Calculated properties

Calculations on the (010) surface of TiSi (Cmmm) (8.3 Å film) with WC yield a density of states within about 0.2 eV of the Fermi energy of 0.868 states/eV per atom.
With GGA-PBE, we obtain for the (110) surface of InAl2N3 (Cmc21) (9.8 Å film) a surface energy σ of 1.78 J m-2.
Calculations on a (110) slab of caesium chloride (thickness ~14 Å, I replacing the outermost Cl atoms) with LDA yield an ionization energy of 5.00 eV.
Calculations on the (110) facet of MgSc2Al intermetallic (No. 225) (slab thickness = 7.3 Å) with GGA-PBE (remark: doubtful: it includes the strain energy of another functional's geometry) yield a surface energy σ of 1.24 J m-2.
Calculations on Al substituting for Si (site 4 of 4) in IrPt2PdSi4 (Pm) (25% Al) with GGA-PBE yield a cell parameter a of 5.542 angstrom, a unit-cell edge length b of 3.570 angstrom, a length of lattice vector c of 6.162 angstrom, a mean distance between the dopant and its 8 nearest neighbours of 2.613 angstrom and a change in average atomic volume of 1.355 %.
With r²SCAN, we obtain for the (010) facet of platinum palladium silicide PtPdSi2 (No. 26) (slab thickness = 6.0 Å) a surface energy σ of 2.03 J m-2.
With HSEsol, we obtain for the (11-20) facet of Pb2S2SeSn (No. 156) (slab thickness = 4.3 Å) an ionization energy of 5.13 eV.
With rVV10, we obtain for Ga substituting for Ge (site 4 of 8) in Ge4Si3 (Cm) (1 in 24) (remark: doubtful: it includes the strain energy of another functional's geometry) a substitution energy of 0.26 eV.
With GGA-PBE, we obtain for GeLi2Se3 (No. 9) a density of 3.663 g/cm^3, a mean nearest-neighbor separation of 2.422 angstrom, a cell parameter a of 6.980 angstrom, a unit-cell edge length b of 12.66 angstrom, a length of lattice vector c of 6.855 angstrom and a β (conventional cell) of 104.5 °.
With rev-vdW-DF2, we obtain for v_S (q = 0) (next to 1 Mo and 2 Re) in tungsten molybdenum rhenium sulfide WMo2ReS8 (No. 25) (24-atom supercell, elemental reference states) a formation enthalpy of 1.60 eV.
With GGA-PBEsol, we obtain for AuSn2 intermetallic (No. 61) an enthalpy of formation of -0.18 eV/atom. In experiments on it, the formation enthalpy is -42.5 kJ/mol (ε, orthorhombic).
With PBEsol+D3(BJ), we obtain for the (110) facet of chalcopyrite silver selenogallate (slab thickness = 8.6 Å) an ionization energy of 5.71 eV.
Calculations on the (110) surface of Li2ClF (P4/mmm) (11.8 Å film) with HSE06+D3(BJ) yield an electron affinity χ of 0.99 eV.
With HSE06@PBE, we obtain for the (110) facet of boron nitride (No. 216) (slab thickness = 12.8 Å) an ionization energy of 7.59 eV.
With GGA-PBEsol, we obtain for a neutral Cu vacancy in CoPt2Cu (Pmmm) (32-atom cell, from the pure elements) a formation enthalpy of 1.41 eV.
Calculations on silver(I) nitrite (No. 44) with rev-vdW-DF2 yield a V/N of 13.4 Å3/atom. Experimentally, AgNO2 (Imm2) has a volume of 14.10 Å³/atom (diffraction).
Calculations on v_Fe (q = 0) in iron tribromide (No. 148) (32-atom host supercell) with rev-vdW-DF2 yield an average outward displacement of the defect's nearest neighbors of 0.117 angstrom and a maximum host-atom displacement of 0.282 angstrom.
With SCAN, we obtain for the thallium indium telluride TlInTe5 (No. 82) a V/N of 35.7 Å3/atom.
Calculations on the (001) surface of GeSiO4 (P21) (21.1 Å film) with GGA-PBEsol yield an electron affinity χ of 5.25 eV.
With GGA-PBEsol, we obtain for the (001) facet of baddeleyite (zirconium(IV) oxide) (slab thickness = 7.8 Å) a surface energy σ of 1.44 J m-2. Measurements on ZrO2 (monoclinic, P21/c) find a mean surface energy of 3.4 J/m² (surface enthalpy, anhydrous surface, averaged over facets, calorimetry on nanoparticles).
With LDA, we obtain for the (010) surface of Ge2Sb2Te5 (Cm) (6.1 Å film) an electron affinity χ of 4.13 eV.
Calculations on orthorhombic calcium dichloride (No. 58) with PET-OMat-S (machine-learned potential) yield an enthalpy of formation of -2.59 eV/atom. Experimentally, CaCl2 (Pnnm) has a formation enthalpy of -795.7 kJ/mol (298 K, experimental value from the JANAF tables).
Calculations on the (001) surface of rock-salt TaC (Fm-3m) (4.5 Å film) with MS2 yield an electron work function of 3.27 eV. Experimentally, it has a work function of 4.3 eV ((001) face, experiment quoted from Aizawa).
With TPSS, we obtain for the rubidium lanthanum sulfide RbLaS2 (No. 166) (remark: doubtful: it includes the strain energy of another functional's geometry) an enthalpy of formation of -1.95 eV/atom.